Calculated properties

G₀W₀@r2SCAN gives Tl(BF4)F2 in No. 4 a calculated band gap by G0W0 of 4.99 eV.
r2SCAN gives Bi2(SO4)3 in R-3 a hole self-trapping energy of 0.97 eV and a depth of the self-trapped hole's level of 2.71 eV.
PBE predicts that CsIrGe in No. 129 has a calculated band gap of 0.00 eV.
Slack's formula on r2SCAN's elastic constants predicts that Hf3N4 in No. 12 has a lattice thermal conductivity at 300 K by Slack's formula of 31.5 W/(m K).
DD-r2SCANH with spin-orbit coupling predicts that TaSe2I2 in No. 2 has an excess of the least direct gap over the band gap by DD-r2SCANH of 0.10 eV.
PBEsol predicts that Si: the Si(001) surface with 2 F and 1 Si added, structure 25a58d has an energy from the start of -2.46 eV.
PBEsol gives GaN: GaN with 1 Al and 2 H added, and 1 Ga removed, in charge state +2, structure fbb4e1 an energy from the start of -0.21 eV.
r2SCAN predicts that Cs2Pb2S3 in No. 199 has an energy of formation of -0.95 eV/atom.
r2SCAN predicts that CaNi4Zn2 in No. 136 has a density of 6.93 g/cm³, an energy above competing phases of 58 meV/atom, a cohesive energy of 3.53 eV/atom and a states at Fermi level of 0.53 per eV per atom.
r2SCAN+rVV10 with independent particles and HSE06's gap, at long wavelengths gives Be3Ga7AlI16 in No. 1 (gap: HSE06, wavelength: 589, thickness: 500) a long-wave refractive index by independent particles of 2.33 and a long-wave birefringence by independent particles of 0.042.
r2SCAN predicts that MgTi3C2 in P63/mmc has an energy of formation of -0.72 eV/atom.
r2SCAN predicts that K4O(SO4) in No. 5 has an energy of formation of -1.71 eV/atom.
G₀W₀@r2SCAN predicts that ZnF2 in No. 164 has a calculated band gap by G0W0 of 8.44 eV. In the lab, ZnF2 (P42/mnm) shows a band gap of 7.0 eV.
HSE (33% exact exchange) with charged-cell correction gives GaP:Be (N_Be = 10^17.2 cm⁻³, T_growth = 800 °C, anion share = 0.35) an acceptor level of 0.0392 eV.
r2SCAN+rVV10 gives BaBiO2I in No. 129 a volume of 23.9 Å³/atom. Measurements on BaBiO2I (Cmcm) find a volume of 24.69 Å³/atom (diffraction).
HSE (33% exact exchange) defect energies in mass action gives GaSb doped to 10^18.3 cm⁻³ with beryllium, grown at 400 °C in 10^−1 bar of hydrogen with the anion chemical potential a fraction 0.6 of the way from the anion-poor to the anion-rich limit, and subsequently annealed at 400 °C (remark: an upper limit) a log10 of the compensating charge per cm³ of 12.